Simulation summary

Cd2As3I (C2/c) | DFT-PBE | hole effective mass (harmonic mean over directions) 0.506 m₀
GeSn2SSe2 (P3m1) | r²SCAN+rVV10 | stiffness matrix element C33 36.36 GPa | stiffness matrix element C44 30.53 GPa | Poisson's ratio (Voigt–Reuss–Hill average) 0.253 | longitudinal wave speed c_L in a polycrystal 3.503 km/s | isotropic aggregate V_S 2.014 km/s | Debye temperature derived from elastic moduli 227.9 K
ordered Cd₀.₈₇₅Zn₀.₁₂₅S (P3m1), biaxially strained by +1.6% in the (112̄0) plane | DFT-PBEsol | conduction-band effective mass 0.12 m₀
ordered In₀.₅Al₀.₅N (P4̄m2) | DFT-PBEsol | theoretical density 5.520 g/cm3 | mean nearest-neighbour distance 1.975 Å | a-axis lattice constant 3.296 Å | lattice constant c 4.703 Å | average distance from the In site to its 4 nearest neighbors 2.140 Å
B₂PSb (P3m1) | HSE06@PBE | computed E_gap 0.96 eV
TaTiC (P3̄m1) | DFT-PBEsol | formation enthalpy -0.61 eV atom⁻¹
ZrSi₃C₂Ge₂ (P3m1) | PET-OMat-S (machine-learned potential) | formation enthalpy 0.17 eV atom⁻¹
BaSr₂Ru₃O₉ (P4/mmm), biaxially strained by +1% in the (100) plane | MACE-MPA-0 (machine-learned potential) | volume per atom 13.0 Å^3/atom
Li8HfO6 (R-3), -0.8% biaxial strain in the (0001) plane | DFT-PBEsol | computed E_gap 5.53 eV
SrAl₆HfO₁₂ (C2) | DFT-PBE | formation enthalpy -2.97 eV atom⁻¹
Sr2SnTiO6 (Fm-3m) | RPBE | computed direct gap E_g,dir 3.224 eV
Ru₄Ge₃C (R3) | revTPSS | volume per atom 13.3 Å^3/atom
ordered WS₁.₇₅Te₀.₂₅ (P3m1), -3% [112̄0] uniaxial strain | GFN1-xTB (tight binding) | elastic strain energy 11.44 meV per atom | uniaxial stress (tension positive) -7.376 GPa
ordered SrSe₀.₂₅S₀.₇₅ (Pm3̄m) | MACE-MPA-0 (machine-learned potential) | min. optical phonon freq. at Γ (imag. as negative) 70.24 cm-1
rock-salt ZrN (Fm-3m) | DFT-PBEsol | stiffness matrix element C44 124.5 GPa; vs experiment: C44 138 GPa (rock salt)
MnCoNi₆ (C2/m), biaxially strained by +1% in the (001) plane | MEAM (force field) | elastic strain energy 1.942 meV per atom | average in-plane stress (tensile positive) 2.760 GPa
1T-HfS₂ (P3̄m1) | optB88-vdW (remark: without LO-TO splitting) | ω_max(Γ) 329 cm-1; vs experiment: highest zone-centre phonon 338 cm⁻¹ (Raman at room temperature)
beta-Si3N4 (P63/m), +3% shear strain between [11-20] and [1-100] | GFN1-xTB (tight binding) | hole effective mass (harmonic mean over directions) 1.703 m₀ | elastic strain energy 2.575 meV per atom | shear stress τ 2.434 GPa
SnTaVS₆, freestanding sheet | DFT (r2SCAN) (remark: doubtful) | work function 5.77 eV
Re₃P (I4̄2m) | PET-OMat-S (machine-learned potential) | formation enthalpy -0.01 eV atom⁻¹
ordered WSe₀.₇₅Te₁.₂₅ (Pm) | PBE+D3(BJ) | DOS within ~0.4 eV of E_F 0.269 states/eV per atom
wurtzite ZnTe (P63mc) | CHGNet 0.3.0 (machine-learned potential) | compression modulus 57 GPa; vs experiment: ZnTe (zincblende, F-43m): bulk modulus 51 GPa
Pt2Pd3Ge2Sn3 (P3m1) | optB86b-vdW | DOS within ~0.2 eV of E_F 0.485 states/eV per atom
CdI2-type FeCl₂, biaxially strained by -1% in the (0001) plane | rev-vdW-DF2 | net magnetic moment μ 1.33 μB per atom; vs experiment: unstrained FeCl2 (R-3m): saturation moment per atom 1.467 μB (single crystal, in a saturating field, 4.2 K, saturation magnetisation above the metamagnetic transition)
TiSiC₂ (P6₃mc), -1.5% [11̄00] uniaxial strain | DFT-PBE (remark: without LO-TO splitting) | ω_max(Γ) 784 cm-1
ordered Mg₀.₂₅Zn₀.₇₅O (Cc) | DFT (LDA) | hole effective mass (harmonic mean over directions) 0.717 m₀
gupeiite (Fe₃Si) | DFT (LDA) | DOS within ~0.2 eV of E_F 0.854 states/eV per atom | average Fermi velocity 2.238 10⁵ m/s | spin polarization around the Fermi energy 1.91 % | maximum local spin moment 2.477 μ_B; vs experiment: ordered moment 2.2 μB (D0_3 (AlFe3 type), for Fe, 0 K, C site)
PbSrHf₂O₆ (P4mm) | DFT-PBE (remark: doubtful; without LO-TO splitting) | ω_max(Γ) 742 cm-1
TaRuN2 (P-3m1) | DFT-PBE | theoretical density 12.35 g/cm3 | mean nearest-neighbour distance 2.174 Å | a-axis lattice constant 5.855 Å | lattice constant c 5.618 Å | average distance from the Ru site to its 6 nearest neighbors 2.205 Å
GeSi₂O₆ (C2), -1.5% [001] uniaxial strain | HSE06@PBE | computed E_gap 6.50 eV
CuGaSTe (I2₁2₁2₁), biaxially strained by -1.6% in the (010) plane | DFT-PBE | computed E_gap 0.25 eV
ZrWMo₂S₈ (Pmm2), -1% [100] uniaxial strain | optB88-vdW | volume per atom 19.2 Å^3/atom